Crystal, Symmetry, Functional, B0 [GPa], lab value
K2Cu2GeS4, P2/c, r2SCAN meta-GGA, 37, -
Ti3WC4, I4/mmm, r2SCAN meta-GGA, 301, -
Ni3Ga2Te2, R-3m, r2SCAN meta-GGA, 37, -
Sr8Bi5I, I-4, r²SCAN+rVV10, 31, -
K2ZrO3, Pnma, r2SCAN meta-GGA, 50, -
ScW2, P6_3/mmc, r2SCAN meta-GGA, 187, -
SrAg2MnV2O8, C2/c, r²SCAN+U, 58, -
ordered ZrCuGe0.5Si0.5P, P-4m2, r2SCAN meta-GGA, 142, -
Sr2BiGaS5, Cmc2_1, r²SCAN+rVV10, 51, -
BaCaCoF6, P-31c, r²SCAN+U, 59, -
La4Ir2In5, P2/m, r2SCAN meta-GGA, 62, -
V4MoMn5, P4/mmm, r2SCAN meta-GGA, 97, -
Ca2SiO4, C2/c, r2SCAN meta-GGA, 77, Ca2SiO4 (P21/c): bulk modulus 103 GPa (powder)
LaScSn, I4/mmm, r2SCAN meta-GGA, 59, -
Ti4AuZn, P4/mmm, r2SCAN meta-GGA, 134, -
Mg4IrPt2, R-3m, r2SCAN meta-GGA, 107, -